Computed values

| formula | symmetry | system | theory | remark | result | measured |
|---|---|---|---|---|---|---|
| HfNbAlC | P63mc | - | PBE | doubtful | relative energy E_rel (reference: P-3m1 ordering) -21.03 meV per atom | - |
| InAl2N3 | Immm | on the lattice of GaAl2N3 | PBE+D3(BJ) | - | calculated minimum direct band gap 3.240 eV | - |
| NiWS3Se | P3m1 | at 3 GPa | rev-vdW-DF2 | - | V/N 16.8 Å^3/atom | - |
| scandium chloride | P63/m | - | PBEsol | - | static εr 6.4 | - |
| TiGeO4 | Cmmm | - | r2SCAN | - | V/N 9.9 Å^3/atom | - |
| Ru2NiGe2Si | P3m1 | at 3 GPa | PBE | - | calculated band gap 0.00 eV | - |
| PdCrO2 | C2/m | -3% uniaxial deformation along [010] | PBE | - | net spin moment 0.00 μB per atom | - |
| Li4AsH | I41/a | -2.25% uniaxial strain along [001], other dimensions held | revPBE | - | conduction-band effective mass 0.33 m_0 | - |
| Sc3InAl2N6 | P4mm | +1.6% biaxial strain in the (001) plane | PET-MAD-S 1.6 (machine-learned potential) | - | V/N 10.9 Å^3/atom | - |
| molybdenum | Im-3m | at 10 GPa | PBE | - | V/N 15.2 Å^3/atom | Mo (Im-3m) at ambient pressure: volume = 15.59 Å³/atom (diffraction) |
| ordered SrHf0.5Ti0.5O3 | P4/mmm | at 6 GPa | PBEsol | - | V/N 12.4 Å^3/atom | - |
| ordered In0.5Ga0.5N | P63mc | at 2 GPa | HSE06@PBE | - | calculated minimum direct band gap 1.331 eV | In0.5Ga0.5N (alloy, wurtzite, P63mc): band gap = 1.75 eV (film, 295 K, optical absorption) |